DFT results

We ran DFT-PBE on rock-salt HfN and found that its bulk modulus is 272 GPa. Experimentally, HfN (Fm-3m) has a bulk modulus of 260 GPa. When rhombohedral Al8AsP3Sb4 [R3m, No. 160] (ε_[11-20] = +3%, uniaxial) is calculated with GLLB-SC, the computed bandgap is 0.91 eV. We ran DFT-PBEsol on tetragonal Sr2H2ClBr [P4mm, No. 99] (under 12 GPa pressure) and found that its (V − V0)/V0 is -17.78 %. We ran DFT-r2SCAN on monoclinic PdNi3Ge2Si2 [Pm, No. 6] (remark: doubtful: it includes the strain energy of another functional's geometry) and found that its formation energy per atom is -0.36 eV per atom. When MgCd4S5 [I-4] is calculated with PET-MAD-S 1.6 (machine-learned potential), the formation energy per atom is -1.00 eV per atom. We ran DFT-PBE on tetragonal Pb2NbSnO6 [P4/mmm, No. 123] (remark: without LO-TO splitting) and found that its highest-frequency Γ mode without LO–TO splitting is 606 cm⁻¹. When orthorhombic CoCuSi2 [Pmn2_1, No. 31] is calculated with PET-OMat-S (machine-learned potential) (remark: doubtful: it relaxed to a cell whose proportions differ from the given one's by over 8%), the VRH shear modulus G is 42.58 GPa and the Hill-averaged Young's modulus is 116.0 GPa. When tetragonal Mn6AgZnN2 [P4/mmm, No. 123] is calculated with DFT-PBE (remark: doubtful: it includes the strain energy of another functional's geometry), the formation energy per atom is -0.10 eV per atom. When hexagonal Ir2GaBi [P-6m2, No. 187] is calculated with PET-OMAD-S (machine-learned potential), the VRH shear modulus G is 42.58 GPa, the Hill-averaged Young's modulus is 116.5 GPa, the elastic modulus C11 is 166.8 GPa, the elastic modulus C12 is 132.3 GPa, the elastic modulus C13 is 117.2 GPa and the elastic modulus C33 is 288.7 GPa. We ran DFT-PBEsol on tetragonal PbSn4Se5 [I4/mmm, No. 139] (ε_[100] = +1.5%, uniaxial) (remark: doubtful: the k-mesh, or the interpolation on it, may be too coarse) and found that its mean nearest-neighbor separation is 2.962 angstrom and its minimum first-shell distance around Se is 2.946 angstrom. When rhombohedral PbSiS3 [R3c, No. 161] (ε_[0001] = -2%, uniaxial) is calculated with PET-OMat-S (machine-learned potential), the elastic strain energy is 0.731 meV atom⁻¹ and the uniaxial stress σ (positive in tension) is -0.353 GPa. We ran DFT-PBE on tetragonal SiS2 [I-42d] and found that its cell volume per atom is 22.9 Å^3/atom. Experiment gives SiS2 (I-42d) a volume of 21.34 Å³/atom (diffraction). When wurtzite GaN [P63mc] is calculated with HSE06@PBE, the computed min. direct gap is 2.927 eV. As measured, it has a band gap of 3.4 eV (hexagonal). When monoclinic ordered MgSe0.4Te0.6 [C2/m, No. 12] (under +3.38% shear between [100] and [010]) is calculated with PET-MAD-S 1.6 (machine-learned potential), the elastic strain energy is 2.816 meV atom⁻¹ and the shear stress τ is 1.144 GPa. We ran DFT-r2SCAN on tetragonal PbZnSSe [P4/mmm, No. 123] (under 2 GPa pressure) and found that its a is 3.950 angstrom, its c-axis lattice parameter is 5.748 angstrom, its density is 7.105 g/cc, its mean nearest-neighbor separation is 2.793 angstrom, its minimum first-shell distance around Zn is 2.793 angstrom and its maximum distance from Zn to its first-shell neighbors is 2.874 angstrom. When rhombohedral MoS2 (ε_biax = +1% in the (0001) plane) is calculated with PET-MAD-S 1.6+D3(BJ) (machine-learned potential), the elastic strain energy is 3.338 meV atom⁻¹ and the direction-averaged in-plane stress σip (positive for tension) is 2.893 GPa. When trigonal ordered Cd0.5Zn0.5S [P3m1, No. 156] (ε_biax = -2% in the (11-20) plane) is calculated with DFT-PBE, the computed min. direct gap is 1.476 eV. We ran PBEsol+U on trigonal MgZnSSe [P3m1, No. 156] (under 6 GPa pressure) and found that its mh* (harmonic average over directions) is 0.471 m0. We ran LDA+SOC on trigonal WReSe2Te2 [P3m1, No. 156] and found that its density of electronic states g(E) within roughly 0.2 eV on either side of the Fermi level is 0.502 states/eV per atom. When rhombohedral LiInO2 [R-3m, No. 166] is calculated with HSEsol, the computed min. direct gap is 3.280 eV. When MnZn [Pm-3m] (on the lattice of AgZn) is calculated with PW91, the density of electronic states g(E) within roughly 0.2 eV on either side of the Fermi level is 0.804 states/eV per atom, the Fermi velocity averaged over the Fermi surface is 3.698 10⁵ m/s, the spin polarisation in the vicinity of the Fermi level is -52.11 % and the largest local magnetic moment (spin contribution) is 3.489 μB. Measurements on unstrained Mn0.50Zn0.50 (alloy, β1, CsCl type, Pm-3m) find an ordered moment of 3.4 μB (for Mn, canted, total Mn moment, neutron diffraction). We ran HSEsol on a freestanding sheet of AlOCl and found that its valence band maximum below the vacuum level is 8.93 eV. We ran MACE-MPA-0 (machine-learned potential) on monoclinic IrCo2PdSi4 [Pm, No. 6] (remark: without LO-TO splitting) and found that its highest-frequency Γ mode without LO–TO splitting is 384 cm⁻¹. When rhombohedral Mg6WTeO12 [R-3, No. 148] is calculated with DFT-PBEsol, the lowest zone-centre optic mode frequency (negative when imaginary) is 110.3 cm⁻¹, the average high-frequency dielectric constant is 3.727, the static refractive index n(0) averaged over directions is 1.931 and the birefringence Δn (ne − no) is -0.048. When monoclinic ordered ReS0.75Se1.25 [Cm, No. 8] is calculated with PBE+D3(BJ), the density of electronic states g(E) within roughly 0.4 eV on either side of the Fermi level is 0.296 states/eV per atom. When scheelite LaNbO4 (ε_biax = +1.5% in the (001) plane) is calculated with DFT-PBE, the elastic strain energy is 4.093 meV atom⁻¹ and the direction-averaged in-plane stress σip (positive for tension) is 3.145 GPa. We ran DFT-PBEsol on tetragonal LiSrGaP2 [I-4m2, No. 119] and found that its bulk modulus is 59 GPa. We ran DFT-PBEsol on orthorhombic La2IrAuSi2 [Imm2, No. 44] and found that its a is 4.228 angstrom, its b-axis lattice constant is 4.262 angstrom, its c-axis lattice parameter is 14.59 angstrom, its density is 9.135 g/cc, its mean nearest-neighbor separation is 2.652 angstrom and its minimum first-shell distance around Au is 2.488 angstrom. When trigonal GeSi2C2Sn [P3m1, No. 156] (uniaxial ε_[11-20] = +1.6%, ε⊥ = 0) is calculated with DFT-PBE, the density of electronic states g(E) within roughly 0.4 eV on either side of the Fermi level is 0.117 states/eV per atom. We ran DFT-r2SCAN on a freestanding sheet of ZrSnS4 (uniaxial ΔL/L0 = +1.6% along the in-plane direction orthogonal to a shortest lattice vector) and found that its a is 3.658 angstrom, its b-axis lattice constant is 6.545 angstrom, its mean nearest-neighbor separation is 2.558 angstrom, its thickness between the outermost atoms is 2.883 angstrom, its minimum first-shell distance around S is 2.555 angstrom and its maximum distance from S to its first-shell neighbors is 2.645 angstrom. We ran PET-OMAD-S (machine-learned potential) on SbAs [Pm-3m] and found that its cell volume per atom is 21.9 Å^3/atom. In the lab, SbAs (R-3m) shows a volume of 25.35 Å³/atom (diffraction). When trigonal VNb2CN2 [P3m1, No. 156] is calculated with PET-MAD-S 1.6 (machine-learned potential), the lowest zone-centre optic mode frequency (negative when imaginary) is 157.2 cm⁻¹.